Task: estimate the PBE0-1/3 result for Cd$_{4}$Mg$_{2}$STe$_{5}$ (P3m1, No. 156).
Answer: calculated smallest direct gap 2.889 eV

Q: What does DD-r2SCANH give for ordered Hf$_{0.5}$Zr$_{0.5}$O$_{2}$ (I-4m2, No. 119) (at 5 GPa)?
A: The calculated smallest direct gap is 7.012 eV.

Task: estimate the TASK result for alpha-ZnP$_{2}$.
Answer: calculated smallest direct gap 2.131 eV
In experiments on it, the smallest direct gap is 2.46 eV (optical spectra).

Task: estimate the LDA result for ordered Ga$_{0.5}$Al$_{0.5}$Te$_{0.125}$Se$_{0.875}$ (P3m1, No. 156) (uniaxial [11-20] strain of +1%).
Answer: calculated smallest direct gap 0.786 eV

Task: estimate the evGW0@r2SCAN result for In4GaP4Sb (Imm2) (at 1.5 GPa).
Answer: calculated smallest direct gap 0.974 eV

Q: What does HSE06 give for Au$_{3}$VTe$_{4}$ (P-43m, No. 215) (cell parameters taken from Ag$_{3}$VTe$_{4}$)?
A: The calculated smallest direct gap is 1.275 eV.

Task: estimate the HISS result for LiKSO$_{4}$ (I-4, No. 82).
Answer: calculated smallest direct gap 8.122 eV

Task: estimate the evGW0@r2SCAN result for ordered Hf$_{0.5}$Zr$_{0.5}$RhP (R3m, No. 160).
Answer: calculated smallest direct gap 1.677 eV

Q: What does PBE0 give for ordered Ga$_{0.5}$Al$_{0.5}$P$_{0.75}$As$_{0.25}$ (R3m, No. 160)?
A: The calculated smallest direct gap is 2.988 eV.

Task: estimate the LDA result for Zn$_{3}$Cd$_{2}$In$_{2}$S$_{8}$ (F222, No. 22) (ε$_{biax}$ = -2.4% in the (001) plane).
Answer: calculated smallest direct gap 1.188 eV

Q: What does GLLB-SC give for Sr$_{4}$SbTe$_{2}$Cl (I4/mmm, No. 139)?
A: The calculated smallest direct gap is 2.732 eV.

Q: What does DD-r2SCANH give for YGaCO (R-3m, No. 166)?
A: The calculated smallest direct gap is 2.811 eV.

Task: estimate the HSE06 result for ordered Cs$_{0.5}$Rb$_{0.5}$LiZnO$_{2}$ (C222, No. 21) (uniaxial [001] strain of -1%).
Answer: calculated smallest direct gap 4.124 eV

Q: What does B1WC give for ordered In$_{0.5}$Ga$_{0.5}$P$_{0.25}$Sb$_{0.75}$ (Cm, No. 8) (at 1.5 GPa)?
A: The calculated smallest direct gap is 0.749 eV.

Q: What does PBEsol0 give for LaScIn2O6 (R-3)?
A: The calculated smallest direct gap is 5.141 eV.

Q: What does GW (G0W0@HSE06) give for GaO (Immm, No. 71) (at 4 GPa)?
A: The calculated smallest direct gap is 4.326 eV.

Task: estimate the HSE06 result for MgTiRhAl (F-43m, No. 216).
Answer: calculated smallest direct gap 1.862 eV

Q: What does vdW-DF3-opt1 give for Rb$_{2}$ScGaBr$_{6}$ (R-3, No. 148)?
A: The calculated smallest direct gap is 2.356 eV.

Task: estimate the PBEsol result for sinoite (Si$_{2}$N$_{2}$O).
Answer: calculated smallest direct gap 4.955 eV

Q: What does HSE06 give for La3AuS6 (P-1)?
A: The calculated smallest direct gap is 1.843 eV.

Task: estimate the r2SCAN result for ordered AlP$_{0.75}$As$_{0.25}$ (I-42m, No. 121) (uniaxially strained by +2.4% along [001], zero transverse strain).
Answer: calculated smallest direct gap 1.954 eV

Task: estimate the ωB97X result for K$_{2}$TlTaSe$_{4}$ (I-42m, No. 121) (ε$_{biax}$ = -3.6% in the (001) plane).
Answer: calculated smallest direct gap 7.302 eV

Q: What does HSE06 give for KAsTe2 (R3m)?
A: The calculated smallest direct gap is 1.590 eV.

Task: estimate the HSE06 result for ordered CaHg$_{0.5}$Zn$_{0.5}$Se$_{2}$ (R3m, No. 160).
Answer: calculated smallest direct gap 1.415 eV and hole mass (harmonic mean over directions) 0.343 m_e

Task: estimate the HSE12 result for Y$_{2}$Se$_{3}$ (P-3m1, No. 164).
Answer: calculated smallest direct gap 2.552 eV

Task: estimate the HSE06 result for RbSc$_{2}$Cl$_{7}$ (Cmmm, No. 65) (ε$_{biax}$ = -1.5% in the (001) plane).
Answer: calculated smallest direct gap 3.880 eV

Task: estimate the PBEsol result for α-Bi$_{2}$O$_{3}$ (at 15 GPa).
Answer: calculated smallest direct gap 2.086 eV
Measurements on Bi2O3 (β, tetragonal, P-421c) at ambient pressure find a band gap of 2.58 eV.

Q: What does LDA give for Sr2ScO3Cl (P4/nmm) (+1.5% uniaxial strain along [110])?
A: The calculated smallest direct gap is 3.925 eV.

Task: estimate the HSE06 result for Y$_{2}$Sc$_{2}$AlN$_{5}$ (R3m, No. 160) (uniaxial [1-100] strain of +2%).
Answer: calculated smallest direct gap 2.005 eV, energy relative to the unstrained cell 4.036 meV/atom and uniaxial stress, positive in tension 5.282 GPa

Task: estimate the HSE06 result for NaBi2TaO6 (R3) (+1.5% biaxial strain in the (10-10) plane).
Answer: calculated smallest direct gap 4.347 eV

Task: estimate the HISS+SOC result for Rb$_{2}$Ag$_{2}$HfS$_{4}$ (C222, No. 21).
Answer: calculated smallest direct gap 3.869 eV and hole mass (harmonic mean over directions) 0.813 m_e

Task: estimate the r2SCAN+rVV10 result for Ba$_{2}$LaNbO$_{6}$ (R-3, No. 148) (+1.6% (0001) biaxial strain, out-of-plane dimension fixed).
Answer: calculated smallest direct gap 3.614 eV